Calculated properties

Within PBEsol, tetragonal PbTiO3 [P4mm] (-1.6% uniaxial strain along [110]) is found to have an average volume per atom of 12.8 Å^3/atom. Experiment gives unstrained PbTiO3 (P4mm) a volume of 12.66 Å³/atom (90 K, diffraction).
ordered In0.75Ga0.25Te [I422] (+1.5% biaxial strain in the (110) plane) was studied in PET-MAD-S 1.6 (machine-learned potential), where its average volume per atom equals 32.8 Å^3/atom.
ordered Sn0.25Ge0.5Si0.25O2 [P2/m] (+1% biaxial strain in the (001) plane) was studied in MACE-MPA-0 (machine-learned potential), where its average volume per atom equals 10.1 Å^3/atom.
Within MACE-MPA-0 (machine-learned potential), W3Mo2CrN6 [C2/m] (+1.2% biaxial strain in the (001) plane) is found to have an average volume per atom of 9.9 Å^3/atom.
ordered Ga0.5Al0.5P [Pmc21] was studied in PET-OMat-S (machine-learned potential), where its average volume per atom equals 20.9 Å^3/atom.
Within PBEsol, Li2CrF6 [P42/mnm] (+1% uniaxial strain along [001]) is found to have an average volume per atom of 10.3 Å^3/atom. Experiment gives unstrained Li2CrF6 (P21/c) a volume of 10.38 Å³/atom (diffraction).
Within PBE, YNbO4 [Cmmm] is found to have an average volume per atom of 13.5 Å^3/atom. In the lab, YNbO4 (C2/c) shows a volume of 12.22 Å³/atom (diffraction).
Within PBEsol, Ba2PbTiO6 [Pmm2] (-1.2% uniaxial strain along [100]) is found to have an average volume per atom of 14.2 Å^3/atom.
Li3Ag3Sn2 [Pmm2] was studied in PBE, where its average volume per atom equals 18.4 Å^3/atom.
YAlN2 [R3m] was studied in PET-OMat-S (machine-learned potential), where its average volume per atom equals 14.5 Å^3/atom.
Ti3VC2N2 [Cm] (-3.6% biaxial strain in the (001) plane) was studied in GFN1-xTB (tight binding), where its average volume per atom equals 8.6 Å^3/atom.
Within PBEsol, Mg4As2Se [P4/mmm] is found to have an average volume per atom of 22.6 Å^3/atom.
SrAu5 [P6/mmm] was studied in PET-OMAD-S (machine-learned potential), where its average volume per atom equals 20.6 Å^3/atom. In the lab, SrAu5 (P6/mmm) shows a volume of 21.10 Å³/atom (diffraction).
HgTe [P63/mmc] was studied in PET-OMat-S (machine-learned potential), where its average volume per atom equals 35.7 Å^3/atom. In the lab, HgTe (F-43m) shows a volume of 33.85 Å³/atom (diffraction).
Within PET-OMAD-S (machine-learned potential), NaNbO3 [R3m] is found to have an average volume per atom of 12.4 Å^3/atom. Experiment gives NaNbO3 (Pbcm) a volume of 11.88 Å³/atom (diffraction).
Within PET-OMat-S (machine-learned potential), MnFeCo2 [Imm2] (+1.2% biaxial strain in the (001) plane) is found to have an average volume per atom of 11.9 Å^3/atom.
Cs2Te3 [Cmc21] was studied in MACE-MPA-0 (machine-learned potential) (remark: doubtful: it relaxed to a cell whose proportions differ from the given one's by over 8%), where its average volume per atom equals 49.5 Å^3/atom.
Within PBE+U, NaLi3Fe4O8 [P-1] is found to have an average volume per atom of 9.8 Å^3/atom.
cotunnite (PbCl2) (+0.8% uniaxial strain along [100]) was studied in SevenNet-l3i5 (machine-learned potential), where its average volume per atom equals 28.3 Å^3/atom. Experiment gives unstrained PbCl2 (Pnma) a volume of 25.91 Å³/atom (diffraction).
ordered Sn0.2Si0.3Ge0.5 [C2] (-1% uniaxial strain along [100]) was studied in PBEsol, where its average volume per atom equals 23.7 Å^3/atom.
Within PBEsol, Hf3C2N [C2/m] is found to have an average volume per atom of 11.9 Å^3/atom.
AgCuPdSn [F-43m] was studied in PBEsol, where its average volume per atom equals 15.9 Å^3/atom.
ferrite (Fe) (+1% biaxial strain in the (001) plane) was studied in revTPSS, where its average volume per atom equals 11.0 Å^3/atom. In experiments on unstrained Fe (Im-3m), the volume is 11.70 Å³/atom (8 K, diffraction).
Within rev-vdW-DF2, ordered GeS0.25Se0.25Te0.5 [Pm] is found to have an average volume per atom of 25.4 Å^3/atom.
Within GFN1-xTB (tight binding), In4PAs3 [R3m] is found to have an average volume per atom of 27.7 Å^3/atom.
Within PBE, Ta5Ge3 [I4/mcm] (+1% uniaxial strain along [110]) is found to have an average volume per atom of 16.9 Å^3/atom.
CdZn4O5 [Cm] (+1.6% biaxial strain in the (001) plane) was studied in PBEsol, where its average volume per atom equals 12.7 Å^3/atom.
Ag2Cd [Immm] (+2.4% biaxial strain in the (001) plane) was studied in PBE, where its average volume per atom equals 19.4 Å^3/atom.
Within MACE-MPA-0 (machine-learned potential), Pd3Ag3Sn2 [Pmm2] is found to have an average volume per atom of 17.8 Å^3/atom.
NiAl2 [I4/mmm] was studied in r²SCAN, where its average volume per atom equals 13.0 Å^3/atom.
Within PBE, willemite-II Si3N4 (+1.5% uniaxial strain along [001]) is found to have an average volume per atom of 9.8 Å^3/atom. In the lab, unstrained Si3N4 (P63/m) shows a volume of 10.40 Å³/atom (295 K, diffraction).
Within MACE-MPA-0 (machine-learned potential), Li8GeO6 [P63cm] is found to have an average volume per atom of 9.7 Å^3/atom. As measured, it has a volume of 9.37 Å³/atom (diffraction).